Computed values

PtK2Br4 (P4/mmm), substitutional Se impurity at the Br site, site fraction 1/16 by r2SCAN+D3(BJ) → net μ_spin per cell 1 μB
Al9CuAgPt (P4mm) by r2SCAN → mean density of states in a window of roughly ±0.4 eV centred on E_F 0.285 states/eV per atom
Nb5Ta2 (R-3m), (0001) surface, 13.3 Å thick film by PBEsol → mean density of states in a window of roughly ±0.2 eV centred on E_F 1.212 states/eV per atom
ordered ZnS0.1Te0.9 (Cm) by PBEsol → compression modulus 52 GPa
MoV2CrN4 (P3m1) by r2SCAN → lowest ω_opt(Γ) (< 0 if imaginary) 153.7 cm⁻¹
SnLi2F6 (P42/mnm) by PBEsol → atomic volume 11.4 Å3/atom
Ir4As4Te3Se (R3) by MACE-MPA-0 (machine-learned potential) → compression modulus 137 GPa
LiFeTi2O6 (R3), Zn substituting for Li, 1 in 4 by r2SCAN+rVV10 (remark: not the ground state) → net μ_spin per cell 19 μB, maximum site-projected spin moment 3.995 μB
YRh5SnP2 (P4/mmm), Si substituting for Sn, 1 in 4 by SG4 (remark: doubtful: it includes the strain energy of another functional's geometry) → energy of substitution 0.27 eV
Zn2Ni3Zr (P-3m1), substitutional In impurity at the Zn site (next to 8 Ni), dopant: In, 6.25% by r2SCAN → a 4.206 Å, lattice constant c 10.40 Å, average bond length at the dopant site (8 nearest neighbors) 2.628 Å, lattice volume change on a per-atom basis 1.044 %
Al2S3 (C2/m) by HSE06 → calculated widest band gap in the vicinity of the Fermi level 2.656 eV, calculated highest occupied to lowest unoccupied eigenvalue gap 2.656 eV [observed: Al2S3 (wurtzite): band gap = 4.1 eV (298 K)]
Sn2RhCa, (001) film, thickness ~15 Å, In replacing the outermost Sn atoms by PBEsol → WF 3.99 eV
SnPb3SSe3 (Pmm2) by r2SCAN0 → calculated widest band gap in the vicinity of the Fermi level 1.129 eV, calculated highest occupied to lowest unoccupied eigenvalue gap 1.129 eV
CrMo (Pm-3m), (110) surface, 6.3 Å thick film by LDA (remark: doubtful: it includes the strain energy of another functional's geometry) → specific surface energy 3.51 J m-2
W2Ta2S7Se (Cm), sheet, 2L by r2SCAN (remark: doubtful) → IP 5.85 eV
HfVF6 (Fm-3m) by HSE06 → a 8.157 Å [observed: a = 8.042 Å (diffraction)]
GeSb3 (R-3m) by LDA (remark: doubtful) → Voigt–Reuss–Hill shear modulus 8.75 GPa, Hill Young's modulus E_H 24.57 GPa, enthalpy of mixing ΔH_mix with respect to pure R-3m antimony and R-3m germanium 24.74 meV atom⁻¹, Poisson's ratio (Voigt–Reuss–Hill average) 0.405
InZn2LaMg (I-4m2), substitutional Ge impurity at the In site, site fraction 1/5 by BEEF-vdW → mean density of states in a window of roughly ±0.4 eV centred on E_F 0.542 states/eV per atom
Cu2Ca2PAs (P-6m2) by PET-MAD-S 1.6 (machine-learned potential) → lowest ω_opt(Γ) (< 0 if imaginary) 91.53 cm⁻¹
Ir5Mo4V (P4/mmm), (101) surface, 10.8 Å thick film by vdW-DF-cx → mean density of states in a window of roughly ±0.2 eV centred on E_F 0.912 states/eV per atom
PtNi3Al4 (I4/mmm), neutral Pt vacancy, 32-atom cell, from the pure elements by r2SCAN+rVV10 → formation energy 2.10 eV
Li2CdSiTe4 (I-42m) by LDA → elastic modulus C44 9.28 GPa, largest normal-mode wavenumber at the simulation cell's Brillouin-zone center 387.1 cm⁻¹, Poisson's ratio (Voigt–Reuss–Hill average) 0.355, longitudinal sound speed in the polycrystalline material 3.138 km/s, S-wave velocity of the polycrystalline material 1.487 km/s, Debye temperature from elastic constants 162.6 K
Y3Pd3Ag2 (P63/mcm), (10-11) surface, 4.4 Å film by r2SCAN → WF 3.02 eV
CuRh2Ge (Fm-3m) by TPSS → mean density of states in a window of roughly ±0.4 eV centred on E_F 0.431 states/eV per atom
WTiP2 (P-3m1), neutral Ti vacancy defect, 36-atom host supercell, chemical potentials taken from the elemental phases by HSE06 (remark: doubtful: it includes the strain energy of another functional's geometry) → formation energy 3.69 eV
W2La3N6 (I4/mmm), (101) surface, 11.7 Å thick film by r2SCAN → specific surface energy 1.32 J m-2
Cu3SbSe4 (I-42m) by optB88-vdW → mean density of states in a window of roughly ±0.4 eV centred on E_F 0.385 states/eV per atom
CuZrGeAs (P4/nmm), (100) surface, 3.7 Å thick film by HSE06 (remark: doubtful: it includes the strain energy of another functional's geometry) → specific surface energy 1.38 J m-2
Ru2SrO6 (P-31m), substitutional Mg impurity at the Ru site, dopant: Mg, 16.7% by HSE06 → calculated highest occupied to lowest unoccupied eigenvalue gap 0.000 eV
Cd2PbSnBr4I4 (P-1) by r2SCAN+rVV10 → ΔE_f -1.04 eV/atom
ZnBeGe2As4 (I-4) by r2SCAN → effective mass of electrons 0.21 m_0
CuCr4Te8 (F-43m) by HSE06 → atomic volume 26.4 Å3/atom